First-principles data

Compound, Symmetry, Case, Method, Remark, Net magnetic moment [μB per atom], measured
monoclinic Tb₃TlRb₂S₆, No. 12, pressurized to 0.5 GPa, HSE06, -, 1.5, -
triclinic C₈H₁₂Cl₄N₄O₂V₂, No. 2, pressurized to 2 GPa, r2SCAN+rVV10, -, 0.1, -
Pd3Co2, Cmmm, -, HSE06, -, 1.1, -
trigonal Sn₂VTiS₈, No. 164, -, LDA (VWN), -, 0.1, -
Gd2C, R-3m, -3% uniaxial strain along [0001], r2SCAN, -, 5.2, "unstrained Gd2C (anti-CdCl2-type layered rhombohedral, R-3m): saturation moment per atom = 5.2 μB (single crystal, 2 K, vibrating sample magnetometry)"
VIr4Fe3, I4/mmm, -, BLYP, not the ground state, 0.9, -
trigonal MnNa₂F₆, No. 162, (101̄0)-layered antiferromagnetic order, r2SCAN+rVV10, -, 0.0, -
monoclinic Co₃Ni₂Mn, No. 12, -, PBEsol, -, 1.2, -
CoPd4In5, P4/mmm, -, BEEF-vdW, -, 0.1, -
SnMn2SeS2, C2/m, on the lattice of SnPt2SeS2, PBEsol, -, 1.1, -
tetragonal FeCs₂BrF₆, No. 139, (101)-layered antiferromagnetic order, HSE06, -, 0.0, -
trigonal PtCo₂Fe₃, No. 164, -, WC, -, 2.1, -
TiMn2Fe5, I4/mmm, -3% biaxial strain in the (001) plane, r2SCAN, doubtful, 2.3, -
rhombohedral Al₆Co, No. 166, ferromagnetically ordered, r2SCAN, -, 0.1, -
triclinic Ag₃NiCo₃Ru, No. 1, "P1 configuration, 47% heteroatomic pairs", r2SCAN, -, 1.0, -
tetragonal IrU₂C₂, No. 139, -, r2SCAN, -, 0.5, -